DFT results

At the DFT-PBEsol level, Rh3RuMo2Si2 (I4mm) (-1.6% [110] uniaxial strain) shows a volume of 13.2 Å³/atom. At the PET-MAD-S 1.6 (machine-learned potential) level, FrCsPb2F6 (Fm-3m) (-0.8% biaxial strain in the (111) plane) shows a volume of 22.5 Å³/atom. At the OFR2 level, Ru3NbTaW (P4mm) (remark: doubtful: it includes the strain energy of another functional's geometry) shows a formation energy of -0.09 eV/atom. According to DFT-r2SCAN, Zn2CdMg3Se6 (P3m1) has a hole mass (harmonic mean over directions) of 0.503 m_e. According to TM, Zr2Si (I4/mcm) has a volume of 19.1 Å³/atom. In experiments on it, the volume is 19.39 Å³/atom (diffraction). According to DFT-r2SCAN, HgZnSn2Sb4 (I-4) (+1.5% shear strain between [110] and [001]) has a mean distance to the nearest neighbour of 2.719 Å, a shortest distance from Hg to its first shell of neighbours of 2.798 Å and a longest distance from Hg to its first shell of neighbours of 2.805 Å. According to DFT-PBEsol, NiPtCo2Ru2 (P4/mmm) (remark: without LO-TO splitting) has a highest zone-center phonon frequency of 235 cm-1. According to r²SCAN+D3(BJ), ZnN2F2 (C2/m) (remark: without LO-TO splitting) has a highest zone-center phonon frequency of 2422 cm-1. At the optPBE-vdW level, Pd2YLa (Pm) shows a computed band gap of 0.00 eV. According to DFT-r2SCAN, VTi2C3 (Immm) has a lattice constant a of 3.011 Å, a lattice constant b of 4.263 Å, a lattice constant c of 9.049 Å, a density of 5.223 g/cm³ and a mean distance to the nearest neighbour of 2.119 Å. According to DFT-PBEsol, TaTl3Te4 (I-43m) has a volume of 34.3 Å³/atom. According to DFT-PBEsol, PdAu3 (I4/mmm) has a lowest optical phonon at the zone centre (negative if imaginary) of 95.91 cm⁻¹, a resistivity from phonons at 300 K (in the basal plane) of 2.128 μΩ cm, a resistivity from phonons at 300 K (along c) of 1.957 μΩ cm, an electron-phonon coupling constant λ of 0.106 and an electrons' mean free path at 300 K of 49.78 nm. According to DFT-r2SCAN, ThCs2Cl4Br2 (C2/m) (remark: doubtful) has a hole mass (harmonic mean over directions) of 2.843 m_e. At the DFT-PBEsol level, HfZnIn2N4 (Pm) (remark: doubtful) shows a mean electronic relative permittivity of 7.496 and a long-wavelength refractive index (mean over directions) of 2.738. According to PBEsol+DMFT, Co2NiRu5 (I4/mmm) has a largest lasting moment of a d shell in the paramagnet of 0.495 μB, a largest instantaneous moment of a d shell of 1.595 μB and a mass enhancement of the quasiparticles of 1.514. At the rev-vdW-DF2 level, YB6 (Pm-3m) shows a volume of 9.8 Å³/atom.